DFT results

compound & symmetry & functional & result & lab value \\
\hline
Ag2CuBrCl3 & R-3m & HSE06 & calculated E_g^dir 0.38 eV & - \\
Cs3O(NO2) & I4cm & r²SCAN & calculated E_g^dir 0.16 eV & - \\
K2Zn5As4 & Cmcm & HSE06 & calculated E_g^dir 1.40 eV; calculated band-gap energy (incl. SOC) 1.02 eV & - \\
C7H6N4O2 & P21/c & HSE06 & calculated E_g^dir 3.35 eV; calculated band-gap energy (incl. SOC) 3.35 eV & - \\
CaGd2S2F4 & I4/mmm & HSE06 & calculated E_g^dir 2.63 eV & - \\
Ni4GeVO8 & I-4m2 & HSE06 & calculated E_g^dir 2.76 eV & - \\
Cd3ZnS4 & P-43m & GW (G0W0 from r2SCAN) & calculated E_g^dir 2.53 eV; Z factor at the valence band edge 0.77; renormalisation factor Z at the conduction-band minimum 0.81; calculated band-gap energy (incl. SOC) 2.51 eV; calculated min. direct gap (incl. SOC) 2.51 eV & - \\
Ga2Se2S & Cc & HSE06 & calculated E_g^dir 2.15 eV; calculated band-gap energy (incl. SOC) 2.14 eV & - \\
La2BiRhO6 & P21/c & r²SCAN & calculated E_g^dir 1.68 eV; calculated band-gap energy (incl. SOC) 1.23 eV & - \\
NiTi2O2(PO4)2 & P21/c & HSE06 & calculated E_g^dir 4.57 eV & - \\
ZnSn2Se4 & C2 & HSE06 & calculated E_g^dir 1.26 eV; calculated band-gap energy (incl. SOC) 0.50 eV; calculated min. direct gap (incl. SOC) 1.16 eV & - \\
monoclinic magnesium pyroborate & - & GW (G0W0 from r2SCAN) & calculated E_g^dir 8.98 eV; Z factor at the valence band edge 0.81; renormalisation factor Z at the conduction-band minimum 0.87 & - \\
RbNb3O6(TeO3)2 & Pbcm & HSE06 & calculated E_g^dir 3.94 eV; calculated band-gap energy (incl. SOC) 3.85 eV; calculated min. direct gap (incl. SOC) 3.94 eV & - \\
AgBr2Cl & Cm & HSE06 & calculated E_g^dir 1.86 eV; calculated band-gap energy (incl. SOC) 1.70 eV & - \\
indium(III) fluoride & Im-3 & HSE06 & calculated E_g^dir 6.38 eV; calculated band-gap energy (incl. SOC) 6.38 eV & InF3 (R-3c): band gap = 8.2 eV \\
ordered KBr0.5Cl0.5 & R-3m & HSE06 & calculated E_g^dir 5.86 eV; calculated band-gap energy (incl. SOC) 5.70 eV; calculated min. direct gap (incl. SOC) 5.70 eV & - \\
RbSb2 & C2/m & HSE06 & calculated E_g^dir 1.24 eV; calculated band-gap energy (incl. SOC) 0.83 eV; calculated min. direct gap (incl. SOC) 1.19 eV & - \\
TlFeW2O8 & P-3m1 & HSE06 & calculated E_g^dir 3.76 eV; calculated band-gap energy (incl. SOC) 3.69 eV & - \\
phosphorus & Pmna & HSE06 & calculated E_g^dir 0.35 eV; calculated band-gap energy (incl. SOC) 0.33 eV; calculated min. direct gap (incl. SOC) 0.35 eV & P (black phosphorus (orthorhombic), Cmce): band gap = 0.33 eV (4.4 K, scanning tunneling spectroscopy); P (black phosphorus, Cmce): band gap = 0.3 eV (direct) \\
gold(I) fluoride & I41/amd & r²SCAN & calculated E_g^dir 0.76 eV; calculated band-gap energy (incl. SOC) 0.57 eV & - \\
RbPuSn2Br8 & P-1 & HSE06 & calculated E_g^dir 3.01 eV & - \\
C19H15BrN2O & P-1 & HSE06 & calculated E_g^dir 2.57 eV; calculated band-gap energy (incl. SOC) 2.49 eV & - \\
C14H17NO3 & Cc & HSE06 & calculated E_g^dir 3.98 eV; calculated band-gap energy (incl. SOC) 3.96 eV & - \\
melilite-type Ba2ZnGe2OS6 & - & HSE06 & calculated E_g^dir 3.36 eV; calculated band-gap energy (incl. SOC) 3.33 eV & - \\
CuSe2Br6 & P-1 & HSE06 & calculated E_g^dir 1.55 eV & - \\
Fr2NaSbF6 & Fm-3m & HSE06 & calculated E_g^dir 5.65 eV; calculated band-gap energy (incl. SOC) 5.15 eV; calculated min. direct gap (incl. SOC) 5.52 eV & - \\
Ba(IO3)2·H2O & C2/c & r²SCAN & calculated E_g^dir 4.30 eV; calculated band-gap energy (incl. SOC) 4.20 eV & - \\
MgAl2Te4 & R-3m & HSE06 & calculated E_g^dir 1.46 eV; calculated band-gap energy (incl. SOC) 1.15 eV; calculated min. direct gap (incl. SOC) 1.17 eV & - \\
C5H3BrO2 & Pna21 & HSE06 & calculated E_g^dir 3.87 eV; calculated band-gap energy (incl. SOC) 3.60 eV & - \\
Li2YPuS4 & P2/m & r²SCAN & calculated E_g^dir 0.80 eV; calculated band-gap energy (incl. SOC) 0.60 eV & - \\
ruthenium tetracarbonyl & Ibam & GW (G0W0 from r2SCAN) & calculated E_g^dir 3.90 eV; Z factor at the valence band edge 0.78; renormalisation factor Z at the conduction-band minimum 0.75; calculated band-gap energy (incl. SOC) 3.55 eV; calculated min. direct gap (incl. SOC) 3.90 eV & - \\
iron trifluoride & C2/m & HSE06 & calculated E_g^dir 5.18 eV & - \\